First-principles data

r2SCAN+rVV10 gives Re2 S4 Se3 Te1 W2 [Pm, monoclinic] (remark: doubtful: it includes the strain energy of another functional's geometry) an energy of formation of -0.46 eV per atom.
GGA-PBE gives ordered SnS1.25Se0.75 [R3m, rhombohedral] an energy of formation of -0.36 eV per atom.
GGA-PBE predicts that Ir1 O2 [P4_2/mnm, tetragonal] (remark: doubtful: it includes the strain energy of another functional's geometry) has an energy of formation of -0.80 eV per atom. In the lab, it shows a formation enthalpy of -243 kJ/mol (298 K, Barin thermochemical tables).
GGA-PBEsol predicts that SnSiO4 [Pmn21] has an energy of formation of -2.16 eV per atom.
vdW-DF-cx gives Ge1 Pd1 Pt1 Si1 [Pmc2_1, orthorhombic] (remark: doubtful: it includes the strain energy of another functional's geometry) an energy of formation of -0.47 eV per atom.
GGA-PBE gives Al1 B1 N2 [R3m, rhombohedral] an energy of formation of -0.93 eV per atom.
GGA-PBEsol gives ZrTiSi2 [Pmn21] (remark: doubtful: it includes the strain energy of another functional's geometry) an energy of formation of -0.92 eV per atom.
LDA predicts that As2 Ga5 P2 Sb1 [R3m, rhombohedral] (remark: doubtful: it includes the strain energy of another functional's geometry) has an energy of formation of -0.26 eV per atom.